{"formula": "CsPbCl3", "sg": "R3m", "case": "(0001) plane strained biaxially by +0.5%", "xc": "GW (G0W0@PBE)", "calculated band gap [eV]": 3.2}
{"formula": "stannite-type Cu2ZnSnSe4", "case": "under uniaxial strain of -1% in the [001] direction", "xc": "PBE+rVV10L", "calculated band gap [eV]": 0.0, "measured": "unstrained Cu2ZnSnSe4 (kesterite, I-4): band gap 1.0 eV (approximate value)"}
{"formula": "AsAlN2", "sg": "P3m1", "xc": "r2SCAN", "remark": "doubtful: so small a gap may close between the k-points", "calculated band gap [eV]": 0.0}
{"formula": "NiAl2", "sg": "P-3m1", "xc": "LDA", "calculated band gap [eV]": 0.0}
{"formula": "La2Ru3Pt3B4", "sg": "P6/mmm", "xc": "PBE", "calculated band gap [eV]": 0.0}
{"formula": "LaLu2ScO6", "sg": "P3m1", "xc": "PBEsol", "calculated band gap [eV]": 3.4}
{"formula": "ThOs2", "sg": "Fd-3m", "xc": "AM05", "calculated band gap [eV]": 0.0}
{"formula": "WTe2", "sg": "R3m", "xc": "GW (G0W0@PBE)", "calculated band gap [eV]": 1.1, "measured": "WTe2 (6-layer polytype, Pmn21): band gap 0.03 eV (film, doped, 2 layers, 10 K, ARPES)"}
{"formula": "Cd2AsCl", "sg": "P3m1", "case": "-3.6% biaxial strain in the (0001) plane, other dimensions held", "xc": "PBE0", "calculated band gap [eV]": 0.0}
{"formula": "GaAl2N3", "sg": "P-3m1", "xc": "HSE06", "calculated band gap [eV]": 3.7, "measured": "GaAl2N3 (alloy, P63mc): band gap 4.87 eV (film, optical transmittance and reflectance)"}
{"formula": "ZrWO5", "sg": "I4mm", "xc": "HSE06@PBE", "calculated band gap [eV]": 3.2}
{"formula": "arsenopyrite (FeAsS)", "case": "+2.25% [100]/[010] shear strain", "xc": "rSCAN", "calculated band gap [eV]": 0.9, "measured": "unstrained FeAsS (P21/c): band gap 0.78 eV"}
{"formula": "Cu3Ag3Sn2", "sg": "P4mm", "case": "pressure: 5 GPa", "xc": "PBE", "calculated band gap [eV]": 0.0}
{"formula": "Ti3SnS8", "case": "sheet", "xc": "LDA", "calculated band gap [eV]": 0.0}
{"formula": "Al3P2As", "sg": "P3m1", "xc": "B3LYP", "calculated band gap [eV]": 2.8}
{"formula": "W2SeTe3", "sg": "Pm", "case": "under uniaxial strain of +3% in the [010] direction, other dimensions fixed", "xc": "LDA", "calculated band gap [eV]": 0.0}